We ran AM05 on Ce$_{3}$Pd$_{3}$Bi$_{4}$ in I$\bar{4}$3d and found that its spin moment of cerium is 0.00 μB. When Ta2AlC MAX phase in P63/mmc is calculated with r2SCAN+D3, the elastic tensor component C$_{33}$ is 361 GPa, the elastic tensor component C$_{44}$ is 168 GPa and the elastic tensor component C$_{66}$ is 114 GPa. When Fe2P-type Pt2Ge in P-62m is calculated with r2SCAN meta-GGA, the volume per atom is 15.6 A^3/atom. When Ta$_{4}$AlC$_{3}$ MAX phase is calculated with revPBE+D3, the elastic tensor component C$_{33}$ is 454 GPa, the elastic tensor component C$_{44}$ is 162 GPa and the elastic tensor component C$_{66}$ is 177 GPa. When Cs$_{2}$Ba$_{3}$(P$_{2}$O$_{7}$)$_{2}$ in P2$_{1}$2$_{1}$2$_{1}$ (r2SCAN-optimized structure) is calculated with CAM-B3LYP, the theoretical lowest direct bandgap is 9.67 eV. We ran r2SCAN0 on Cu$_{3}$PS$_{4}$ in Pmn2$_{1}$ and found that its theoretical bandgap is 3.41 eV. We ran MS2 on half-Heusler TiPtSn and found that its volume per atom is 19.5 A^3/atom. When it is measured, the volume is 19.48 Å³/atom (diffraction). When HgIn2Se4 in I-4 (on the r2SCAN+rVV10 structure) is calculated with HSE06 with spin-orbit coupling, the theoretical lowest direct bandgap is 1.30 eV. As measured, HgIn2Se4 (I-4) has a band gap of 1.45 eV. When LBO (LiB$_{3}$O$_{5}$) (r2SCAN-optimized structure) is calculated with G0W0@r2SCAN, the theoretical lowest direct bandgap is 9.96 eV. As measured, LiB3O5 (Pna21) has a band gap of 7.75 eV (298 K, direct). We ran PBE+D3 on Pb3Bi2S6 in Cmcm and found that its bulk modulus K is 54 GPa. We ran BEEF-vdW on mixed-valence perovskite CsAuI$_{3}$ and found that its volume per atom is 46.7 A^3/atom. Experiment gives it a volume of 41.49 Å³/atom (297 K, diffraction). When cubic GeTe in Fm$\bar{3}$m is calculated with B3LYP, the theoretical lowest direct bandgap is 1.22 eV. When KBO$_{2}$ in R$\bar{3}$c is calculated with DFT (PBEsol), the a-axis length is 12.719 angstrom and the unit-cell edge length c is 7.263 angstrom. In experiments on KBO2 (R-3c), a = 12.77, c = 7.35 Å. When stolzite (PbWO$_{4}$) is calculated with revPBE, the a-axis length is 5.591 angstrom and the unit-cell edge length c is 12.489 angstrom. Experiment gives it a = 5.44, c = 12.01 Å (tetragonal). When Sc5Sn3 in P63/mcm is calculated with BEEF-vdW, the volume per atom is 23.6 A^3/atom. Measurements on Sc5Sn3 (P63/mcm) find a volume of 22.85 Å³/atom (diffraction). When Ba$_{2}$TiGe$_{2}$O$_{8}$ in Cmm2 is calculated with HSE06 hybrid DFT, the E$_{f}$ is -2.57 eV per atom.